Calculated properties

Crystal & Space group & Case & Theory & Calculated band gap [eV] & measured \\
\hline
HfO$_2$ & Pca2$_1$ & [001] axis strained uniaxially by -1.5% & evGW0@r²SCAN & 6.42 & unstrained HfO2 (phase not stated): band gap 5.9 eV \\
Ag$_2$FePd$_3$ & P4/mmm & - & HSE06 & 0.00 & - \\
TiMoCN & I-4m2 & on the lattice of TiNbCN & HSE03 & 0.00 & - \\
delafossite AlCuO$_2$ & R-3m & under biaxial strain of -2% in the (11-20) plane & HSE06 & 3.72 & - \\
VNb & P4/nmm & - & r2SCAN & 0.00 & - \\
Pb$_4$AgAu & P4/mmm & - & r2SCAN & 0.00 & - \\
Zr3Ga & Pm-3m & - & PBEsol & 0.00 & - \\
Ge$_6$SiC & P3m1 & +1.5% (0001) biaxial strain, out-of-plane dimension fixed & r2SCAN & 0.00 & - \\
K2Ca2BiAs & P4mm & +1.5% biaxial strain in the (001) plane, other dimensions held & HSE06 & 1.56 & - \\
In$_3$AsS$_2$Se$_4$ & Cm & - & HSE06+D3(BJ) & 0.90 & - \\
SnZn$_2$SiP$_4$ & I-4 & - & DD-r²SCANH & 2.05 & - \\
Li$_2$CsF$_3$ & I4/mmm & - & HSE06 & 9.37 & - \\
PbBaSO$_6$ & P312 & - & r2SCAN & 1.94 & - \\
Ag$_2$SrSe$_2$ & P-3m1 & - & r2SCAN & 1.00 & - \\
VYN$_2$ & P6$_3$/mmc & at the lattice parameters of YNbN$_2$ & HSE06 & 0.30 & - \\
GaPt$_2$Zr$_2$Sb & I-42d & at a pressure of 4 GPa & AM05 & 1.13 & - \\
Ti4MoWAl6 & C2/m & - & SCAN+rVV10 & 0.00 & - \\
Zn$_3$Ca$_2$S$_4$Se & I-4m2 & - & HSE06 & 3.06 & - \\
Cu$_4$SrSb$_2$ & R-3m & at the lattice parameters of SrCu$_4$As$_2$ & HSE06 & 0.00 & - \\
LaCaNO & R3m & at the lattice parameters of SrLaNO & SCAN+rVV10 & 2.31 & - \\
GaCuSeTe & I2$_1$2$_1$2$_1$ & - & HSE06 & 1.22 & GaCuSeTe (I-42d): band gap 1.4 eV (film, optical transmittance and reflectance) \\
Zn$_3$TeN$_4$ & I-42m & - & HSE06 & 1.71 & - \\
Al$_2$GaSb$_3$ & I-4m2 & at a pressure of 1.5 GPa & HSE06 & 1.46 & - \\
Al$_2$GaBP$_4$ & Amm2 & - & r2SCAN & 1.17 & - \\
TiV4AlC2 & P-6m2 & - & HSE06 & 0.00 & - \\
V8NiPd3 & C2/m & - & SG4 & 0.00 & - \\
MoSSe & P2$_1$/m & at the lattice parameters of ZrSSe & r²SCAN+SOC & 0.00 & MoSSe (Janus 1H monolayer, P3m1): optical gap 1.75 eV (monolayer, 77 K, photoluminescence) \\
InTi$_5$ & P-62m & under biaxial strain of +0.5% in the (0001) plane & HSE06 & 0.00 & - \\
InSnCu$_2$Au$_2$ & I4mm & - & HSE06 & 0.00 & - \\
orthorhombic CuSrO$_2$ & - & - & BEEF-vdW & 0.00 & band gap 1.42 eV (single crystal, 300 K, polarized absorption) \\
AgBSe$_2$ & C2/m & - & optB88-vdW & 0.00 & - \\
Na$_2$Cs$_2$SIBr & I4mm & - & HSE06 & 3.22 & - \\